Within GW (G0W0@r2SCAN), Al2 Mg1 Se4 in R-3m, #166 is found to have a theoretical minimum direct energy gap of 2.872 eV.
BeCu2F4 in I-42m was studied in r2SCAN meta-GGA, where its theoretical minimum direct energy gap equals 0.553 eV.
Within r2SCAN meta-GGA, ordered Mg0.4Cd0.4Zn0.2S in Imm2, #44 is found to have a theoretical minimum direct energy gap of 2.517 eV.
PdSiSe3 in C2/m (-1% uniaxial strain along [100]) was studied in GW (G0W0@r2SCAN), where its theoretical minimum direct energy gap equals 2.260 eV.
Within RS-DDH, ferroelectric LiTaO3 in R3c, #161 is found to have a theoretical minimum direct energy gap of 5.551 eV. When LiTaO3 (R3c) is measured, the smallest direct gap is 4.9 eV (298 K).
Within v2-sregTM, C10H6P4O4 in Fmmm, #69 is found to have a theoretical minimum direct energy gap of 0.345 eV.
B2 Ge1 Mg1 O6 in R-3, #148 was studied in DD-r2SCANH, where its theoretical minimum direct energy gap equals 8.579 eV.
Within HSE06 hybrid DFT, Ba2Si3O8 in P21 (+1.5% biaxial strain in the (001) plane) is found to have a theoretical minimum direct energy gap of 6.220 eV.
Al5 Ga1 In1 Sb7 in R3m, #160 was studied in DFT (PBEsol), where its theoretical minimum direct energy gap equals 0.286 eV.
Bi1 Cl5 La2 Na2 in I4/mmm, #139 was studied in r2SCAN-L, where its theoretical minimum direct energy gap equals 0.274 eV.
Within DFT (PBEsol), C3 N6 Sc2 in R-3c, #167 (under 2.5 GPa) is found to have a theoretical minimum direct energy gap of 3.280 eV.
Within HSE06+D3, ordered AlTe0.5Se0.5 in P3m1, #156 is found to have a theoretical minimum direct energy gap of 2.256 eV.
Within HSE12s, C6H2Br2N2O in P212121, #19 (under 1 GPa) is found to have a theoretical minimum direct energy gap of 2.672 eV.
Ba2CdAs2 in Ibam (+4.5% shear strain between [001] and [010]) was studied in HSE06 hybrid DFT, where its theoretical minimum direct energy gap equals 1.491 eV, its energy relative to the unstrained structure equals 3.310 meV per atom and its shear stress equals 0.715 GPa.
C6H8N3O5Re in P-1, #2 (under 6 GPa) was studied in OFR2, where its theoretical minimum direct energy gap equals 3.114 eV.
Within HSE06+D3, Br3 I1 in P-1, #2 (with the lattice vectors of ICl3) is found to have a theoretical minimum direct energy gap of 2.075 eV and a hole conductivity effective mass (directional harmonic mean) of 1.562 m₀.
ZrPtSSe3 in Cm was studied in r2SCAN+D3(BJ), where its theoretical minimum direct energy gap equals 1.243 eV.
Al3 B1 Ga1 P5 in R3m, #160 (+0.5% isotropic strain within the (10-10) plane) was studied in GW (G0W0@PBEsol), where its theoretical minimum direct energy gap equals 1.750 eV.
Within DD-r2SCANH, MgAl2GeN4 in I-42m is found to have a theoretical minimum direct energy gap of 5.515 eV.
S3 Zr1 in P21/m, #11 (-2.25% [001] uniaxial strain, lateral dimensions fixed) was studied in HSE06+D3, where its theoretical minimum direct energy gap equals 2.062 eV, its hole conductivity effective mass (directional harmonic mean) equals 0.774 m₀, its energy relative to the unstrained structure equals 1.409 meV per atom and its uniaxial stress (+ tensile, − compressive) equals -0.877 GPa. In the lab, unstrained S3 Zr1 (P21/m) shows a hole mass of 0.49 m_e (along a, nano-ARPES). In the lab, unstrained S3 Zr1 (ZrSe3 type, P21/m) shows a smallest direct gap of 2.57 eV (single crystal, E perpendicular to b, optical absorption).
Within HSE06+D3(BJ), C14H4S12 in P-1, #2 ((010) plane strained biaxially by +2.4%, remaining dimensions unchanged) is found to have a theoretical minimum direct energy gap of 2.075 eV.
ZnGa2Se4 in Fd-3m (-3% uniaxial strain along [110]) was studied in r2SCAN meta-GGA, where its theoretical minimum direct energy gap equals 0.955 eV. In experiments on unstrained ZnGa2Se4 (defective stannite, I-42m), the band gap is 2.44 eV (single crystal, 0 K, temperature-dependent optical absorption).
Bi3 Sb1 Te6 in R-3m, #166 was studied in PBE0-1/3, where its theoretical minimum direct energy gap equals 1.597 eV.
H4 I4 Se1 Te3 Zr4 in R3m, #160 was studied in optB88-vdW, where its theoretical minimum direct energy gap equals 1.732 eV.